First-principles data

Within r2SCAN, Ba4GaFeSe2 [Pm] is found to have a mean density of states in a window of roughly ±0.4 eV centred on E_F of 0.556 states/eV per atom, a degree of spin polarisation around E_F of 6.60 %, a highest spin magnetic moment among all atomic sites of 3.009 μB and a Ba2GaSe–Ba2FeSe mixing energy (Cmcm endmembers as reference) of -18.11 meV per atom.

A neutral O self-interstitial in NbO3Sr [I4/mcm] (30-atom cell) was studied in PBEsol, where its mean density of states in a window of roughly ±0.4 eV centred on E_F equals 0.226 states/eV per atom.

Cu incorporated on the Rh sublattice in RhSi2V5 [P-4m2] (1 in 4) was studied in HSE06, where its mean density of states in a window of roughly ±0.4 eV centred on E_F equals 0.505 states/eV per atom.

Nb incorporated on the Ta sublattice in C4MoTaZr2 [P1] (1 in 4) was studied in LDA (remark: doubtful: the cells may differ in a second way, such as a distortion that only some of them made, so their differences needn't come from the stated change), where its mean density of states in a window of roughly ±0.4 eV centred on E_F equals 0.346 states/eV per atom.

Within PBEsol, Ba incorporated on the La sublattice in Al3La2Pd4Zn [C222] (1 in 8) is found to have a mean density of states in a window of roughly ±0.4 eV centred on E_F of 0.687 states/eV per atom.

Within r2SCAN+SOC, a neutral missing Ru atom (site 2 of 4) in Al3PtRu4Ti2 [R3m] (30-atom cell) is found to have a mean density of states in a window of roughly ±0.4 eV centred on E_F of 0.370 states/eV per atom.

P incorporated on the Se sublattice in CuSeTe [P213] (12.5% P) was studied in v2-sregTM, where its mean density of states in a window of roughly ±0.4 eV centred on E_F equals 0.622 states/eV per atom.

Hf incorporated on the vanadium sublattice in B2VW2 [P4/mbm] (1 in 6) was studied in HSE06, where its mean density of states in a window of roughly ±0.4 eV centred on E_F equals 0.322 states/eV per atom.

Within PBEsol+D3(BJ), CuGeAsTe [R3m] is found to have a mean density of states in a window of roughly ±0.4 eV centred on E_F of 0.302 states/eV per atom.

A neutral Rh antisite on the Ni site in LaNiRhSn2 [P4/nmm] (30-atom cell) was studied in r2SCAN+rVV10, where its mean density of states in a window of roughly ±0.4 eV centred on E_F equals 0.519 states/eV per atom.

CoYb3 [Pnma] was studied in r2SCAN (remark: doubtful), where its mean density of states in a window of roughly ±0.4 eV centred on E_F equals 8.795 states/eV per atom.

Within TASK, Cs incorporated on the Rb sublattice in F6HgNaRb2 [I4/m] (10% Cs) (remark: doubtful: the average over energy may be far from the value at the Fermi level itself, and can even change the other way) is found to have a mean density of states in a window of roughly ±0.4 eV centred on E_F of 0.527 states/eV per atom.

A neutral Ti self-interstitial in Se3Ti2 [P21/m] (30-atom cell) was studied in AM05, where its mean density of states in a window of roughly ±0.4 eV centred on E_F equals 0.773 states/eV per atom.

Within optPBE-vdW, USbTe [P4/nmm] is found to have a mean density of states in a window of roughly ±0.4 eV centred on E_F of 1.794 states/eV per atom, a degree of spin polarisation around E_F of 84.54 % and a highest spin magnetic moment among all atomic sites of 2.433 μB. Measurements on it find an ordered moment of 1.93 μB (tetragonal P4/nmm, single crystal, for U, magnetization).

Within PBEsol, Ni substituting for Au in CaAu2Al [P63/mmc] (6.25% Ni) is found to have a mean density of states in a window of roughly ±0.4 eV centred on E_F of 0.424 states/eV per atom.

Within SOGGA, B substituting for C (next to 3 Ni and 6 Ti) in TiNiC [P-62m] (1 in 9) is found to have a mean density of states in a window of roughly ±0.4 eV centred on E_F of 0.604 states/eV per atom.

Within WC, Mg14AlSn [Amm2] (remark: doubtful) is found to have a mean density of states in a window of roughly ±0.4 eV centred on E_F of 0.369 states/eV per atom.

Pd incorporated on the Au sublattice (11-fold site) in Al2Au3Zr [P63/mmc] (1 in 18) was studied in r2SCAN, where its mean density of states in a window of roughly ±0.4 eV centred on E_F equals 0.398 states/eV per atom.

Within r2SCAN, a neutral Na interstitial in NaRuBi2O6 [R3] (30-atom cell) is found to have a mean density of states in a window of roughly ±0.4 eV centred on E_F of 0.482 states/eV per atom.

Al6Co2Ni3Ru [I4mm] was studied in PBEsol, where its mean density of states in a window of roughly ±0.4 eV centred on E_F equals 0.517 states/eV per atom, its highest spin magnetic moment among all atomic sites equals 0.000 μB and its degree of spin polarisation around E_F equals -3.04 %.

Within SG4, CaSn2Zn2 [Fmmm] is found to have a mean density of states in a window of roughly ±0.4 eV centred on E_F of 0.233 states/eV per atom.

Al7Au2Y3 [R-3m] was studied in HSE06, where its mean density of states in a window of roughly ±0.4 eV centred on E_F equals 0.290 states/eV per atom.

Within HSE06, Mg incorporated on the Au sublattice (site 3 of 3) in AgAu4Ba2Sb3 [C222] (1 in 12) is found to have a mean density of states in a window of roughly ±0.4 eV centred on E_F of 0.250 states/eV per atom.

CoHf3Si3 [C2/m] was studied in AM05 (remark: doubtful: the average over energy may be far from the value at the Fermi level itself, and can even change the other way), where its mean density of states in a window of roughly ±0.4 eV centred on E_F equals 0.506 states/eV per atom.